Calculated properties

We ran rVV10 on SnPtS3Te (P3m1) and found that its volume is 23 Å³ per atom.
We ran DFT-r2SCAN on zinc blende Si$_{0.5}$Ge$_{0.5}$ (F$\bar{4}$3m, #216) (ε_[110] = +1.5%, uniaxial) and found that its energy relative to the unstrained cell is 2.233 meV/atom and its uniaxial stress, positive in tension is 2.318 GPa.
We ran r2SCAN+D3(BJ) on TaPt$_2$S$_3$Te$_2$Se (Cm, #8) and found that its mean distance from Se to its 3 nearest neighbours is 2.624 Å and its mean distance from Te to its 3 nearest neighbours is 2.697 Å.
We ran mBJ on SrSbBiO6 (P312) (+3% uniaxial strain along [11-20]) and found that its computed smallest direct gap is 3.140 eV.
We ran DFT-PBEsol on ordered Mg$_{0.2}$Cd$_{0.4}$Zn$_{0.4}$Te (R3m, #160) and found that its computed band gap is 0.8 eV.
When CdB2PbO6 (R-3) (-1.2% biaxial strain in the (10-10) plane) is calculated with DFT-PBEsol, the energy relative to the unstrained cell is 1.915 meV/atom and the mean in-plane stress, positive in tension is -2.277 GPa.
When K2NiF4-type Ca2SiO4 (I4/mmm) (+3% biaxial strain in the (100) plane, other dimensions held) is calculated with ωB97X, the computed band gap is 11.3 eV.
When CaCdVO$_4$ (Cm, #8) is calculated with DFT-HSE06, the energy of formation is -2.2 eV per atom.
When Li3InAl2Se6 (I-4) is calculated with DFT-PBEsol, the mean electron mass is 0.28 electron masses.
We ran MACE-MPA-0 (machine-learned potential) on La$_6$Sb$_3$Se$_2$S (C2/m, #12) and found that its bulk modulus is 59 GPa.
We ran DFT-r2SCAN on NbRhCo$_2$ (P4/mmm, #123) and found that its lattice constant a is 3.716 Å, its lattice constant c is 3.670 Å, its density is 10.28 g/cm³ and its mean distance to the nearest neighbour is 2.611 Å.
When cinnabar (HgS) (P3221) (+0.75% shear strain between [0001] and [1-100]) is calculated with rVV10 (remark: without LO-TO splitting), the top optical phonon is 310 cm⁻¹. Experiment gives unstrained HgS (P3121) a highest zone-centre phonon of 342 cm⁻¹ (Raman and infrared spectroscopy).
We ran DFT-HSE06 on BaSbO$_3$ (P$\bar{1}$, #2) and found that its bulk modulus is 137 GPa.
We ran DFT-PBEsol on Sc$_2$AgZn (P4/mmm, #123) and found that its elastic Debye temperature is 335.3 K.
When LaRuAsO (P4/nmm, #129) is calculated with DFT-HSE06, the density of states within about 0.2 eV of the Fermi level is 0.164 states/eV per atom.
We ran DFT-r2SCAN on Ir$_2$PdGa$_3$ (P4/mmm, #123) ([100]–[001] shear strain: +1.5%) and found that its lowest optical phonon at the zone centre (negative if imaginary) is 48.04 cm⁻¹.